Computed values

crystal, symmetry, case, theory, result, experimental value
CaPtZn(101), "Pnma, No. 62", -, r2SCAN, work function φ 2.86 eV, -
LiPd2CuH2, Cmmm, (111) surface, r2SCAN+rVV10, specific surface energy 1.14 J m⁻², -
4H polytype of SiC containing 10^18.9 Al dopant atoms/cm³ after growth at 1525 °C with anion share 0.8, -, -, VASP (PBEsol with hybrid band edges), base-10 logarithm of the hole concentration per cm³ 16.54; acceptor energy level 0.354 eV; common logarithm of the compensating charge per cubic centimetre 15.57; solute supersaturation Δμ -0.226 eV, -
SrAl2Se4, "Cccm, No. 66", -, an estimate of Eu²⁺'s light (r2SCAN+U ΔSCF and a learned potential's force constants), "estimated energy difference between the Eu(II) absorption and emission maxima 0.12 eV; est. emission FWHM (Eu²⁺, 300 K) 136 meV", -
rock-salt CeP, -, -, r2SCAN+rVV10, heat of formation -1.74 eV/atom, -
baddeleyite-type NbON(100), -, -, r2SCAN+rVV10, ionization potential (semilocal DFT) 7.23 eV; electron affinity χ from a semilocal functional 5.25 eV, -
WC/HfO2 (2.2 nm)/SiO2 (0.75 nm) with 1 C and 2 N in the oxygen plane, -, -, PBEsol interface line-up with HSE06 oxide band edges, metal gate EWF 4.39 eV, -
PbBr, I4/mmm, (107) surface, r2SCAN+rVV10, specific surface energy 0.14 J m⁻², -
ordered Zr0.5Ti0.5N, "R-3m, No. 166", compare: mixture, RPBE against the same mixture, RPBE energy relative to the mixture of competing phases 44 meV per atom, -
Ba2La7In3N3, Cmmm, "(010) surface, another cut", PBE, specific surface energy 0.63 J m⁻², -
"beryllium-doped GaAs with a dopant concentration of 10^19.6 cm⁻³, annealed at 725 °C after growth at 900 °C, an anion share of 0.62 and a hydrogen partial pressure of 10^−1 bar", -, -, VASP (PBEsol), base-10 logarithm of the hole concentration per cm³ 19.60; log10 dopant solubility [cm^-3] 20.88; solute supersaturation Δμ -0.742 eV, -
BaRu2Ge2, Fddd, -, PBE, D_calc 7.33 g/cm3; decomposition energy ΔEd (compound minus competing phases) -103 meV per atom; cohesive energy of the solid 5.03 eV/atom; N(EF) 0.30 per eV per atom, -
LiAgO, "I4/mmm, No. 139", neutral Ag vacancy (V_Ag), r2SCAN, change in net magnetic moment per vacancy 0.00 μ_B, -
Ag5Au3Sn4O12, "P-62m, No. 189", -, r2SCAN, net magnetization 0.00 μB/atom, -
W2CO2, "P-6m2, No. 187", -, r2SCAN, average volume per atom 11.4 Å³/atom, -
Mg2Zr2Nb3B12, R-3m, -, r2SCAN, heat of formation -0.72 eV/atom, -
CrVO5, "P4/n, No. 85", -, r2SCAN+U, highest magnetic moment on any atom 0.78 μ_B; magnetization 0.00 T; energetic preference for ferromagnetism over the lowest-lying alternative ordering -8 meV per magnetic atom, -
KBa4B3N6, "R-3m, No. 166", -, r2SCAN, net magnetization 0.00 μB/atom, -
+1%-strained (111)-oriented diamond with a mixed 2:1 fluorine/hydrogen termination, -, -, PBEsol, energy of grafting 0.687 eV per site, -
CsPt2As2, "I4/mmm, No. 139", -, r2SCAN+rVV10, net magnetization 0.00 μB/atom, -
KCaP, "Pnma, No. 62", -, r2SCAN+rVV10, calculated band-gap energy 2.45 eV, -
defect chalcopyrite CdAl2Se4, -, -, GW (G₀W₀@r2SCAN), calculated band-gap energy 3.71 eV, "band gap = 3.08 eV (13 K, optical energy gap)"
Zr2Rh2Pb, "P4/mbm, No. 127", -, r2SCAN, average volume per atom 19.1 Å³/atom, -
AlIn3Sb4 (ε = −1%), -, -, "golden rule on k·p from HSE with spin-orbit coupling, exact exchange interpolated by composition", radiative recombination rate constant B 1.51 10⁻¹⁰ cm³/s, -
Ni2B2O, "I4/mmm, No. 139", -, PBE, average volume per atom 11.4 Å³/atom, -
Li2TeO4, "C2/c, No. 15", -, "the learned potential PET-MAD, at its own relaxed structure and not DFT's", "volume V after geometry optimisation with a machine-learned force field 10.77 Å³/atom; E_f (MLIP energies, MLIP-relaxed geometries) -1.657 eV/atom; formation energy with respect to competing phases, with relaxations and energies from the same ML interatomic potential -57 meV per atom", Li2TeO4 (P4122): volume = 10.82 Å³/atom (diffraction)
CuHg2AlTe4, "I-42m, No. 121", -, r2SCAN+rVV10, average volume per atom 30.6 Å³/atom, -
YbPtZn(210), "Pnma, No. 62", -, r2SCAN, specific surface energy 1.09 J m⁻², -
SrCa3O4, Pm-3m, -, r2SCAN, self-trapping energy of the hole polaron 0.41 eV; self-trapped hole level depth 1.14 eV, -
ReCo3Si4, R3, -, r2SCAN, highest magnetic moment on any atom 0.76 μ_B; magnetization 0.25 T; spin polarization ratio at the Fermi energy (absolute value) 68 %; energetic preference for ferromagnetism over the lowest-lying alternative ordering 9 meV per magnetic atom, -
RbLiO, "P4/nmm, No. 129", -, HSE06+D3, net magnetization 0.00 μB/atom, -
LaNdAl6, "P-6m2, No. 187", -, r2SCAN, average volume per atom 21.8 Å³/atom, -